DFT results

formula	space group	case	theory	remark	result	experiment
SnCsI$_2$Br perovskite	#123	-	PET-MAD-S 1.6 (machine-learned potential)	-	volume 45 Å3/atom	-
rubidium lanthanum tin oxide RbLaSn$_2$O$_6$	#123	-	PBE	-	computed E$_g$^dir 1.601 eV	-
tetragonal SnK$_2$Br$_6$	-	-	PBE	-	a-axis lattice constant 7.551 Å; lattice parameter c 11.21 Å; D$_{calc}$ 3.514 g cm⁻³; mean nearest-neighbor separation 2.842 Å; min. NN distance for Sn 2.651 Å	SnK2Br6 (phase not stated): density 3.783 g/cm³
Co4NiSi10	C2/m	-2.4% uniaxial strain along [010]	r2SCAN	-	volume 12 Å3/atom	-
rock-salt LiCl	Fm-3m	-1% biaxial strain in the (001) plane	PET-MAD-S 1.6 (machine-learned potential)	-	volume 17 Å3/atom	unstrained LiCl (Fm-3m): volume 17.00 Å³/atom (diffraction)
ordered Hf$_{0.4}$Ti$_{0.6}$O$_2$	#166	P = 5 GPa	r²SCAN+rVV10	-	computed energy band gap 1.9 eV	-
sodium yttrium fluoride NaYF$_4$	#166	-	revTPSS	doubtful: it includes the strain energy of another functional's geometry	formation energy -3.6 eV/atom	NaYF4 (alloy, P-6): formation enthalpy -2311 kJ/mol, or -3.992 eV/atom (298 K, oxide melt solution calorimetry)
half-Heusler CuMgSb	-	-	PET-MAD-S 1.6 (machine-learned potential)	-	volume 20 Å3/atom	volume 19.55 Å³/atom (diffraction)
strontium copper sulfide SrCu$_2$S$_2$	#139	-	r2SCAN	-	hole effective mass (harmonic mean over directions) 1.520 m_e; G$_{VRH}$ 28.39 GPa; E$_{VRH}$ 75.87 GPa; elastic modulus C$_{11}$ 152.3 GPa; elastic modulus C$_{12}$ 27.16 GPa	-
cobalt selenide CoSe	#63	+1% biaxial strain parallel to (001)	PBE	-	maximum first-shell Se–neighbour separation r$_{max}$ 2.487 Å; ε$_⊥$ (normal to the (001) plane) -0.621 %	-
GaBPSb	#156	+1.6% biaxial strain parallel to (10$\bar{1}$0)	LDA	-	computed energy band gap 0.3 eV	-
NaGeI$_3$	#221	-	PBEsol	doubtful: the gap is so narrow that the bands may be crossed or inverted	computed energy band gap 0.1 eV	-
α-Fe$_2$O$_3$	-	-	rigid-ion Morse (force field)	-	volume 10 Å3/atom	volume 10.06 Å³/atom (diffraction)
Mn2RuPtAs2	Pmn21	-	r2SCAN	-	computed energy band gap 0.0 eV	-
ordered Sc$_{0.5}$In$_{0.5}$N	#166	under uniaxial strain of +1.5% in the [0001] direction	PBE	-	volume 12 Å3/atom	-
PdPt3Ge2Si2	Pm	-1.2% biaxial strain in the (001) plane	PBE	-	maximum first-shell Si–neighbour separation r$_{max}$ 2.937 Å; ε$_⊥$ (normal to the (001) plane) 1.273 %	-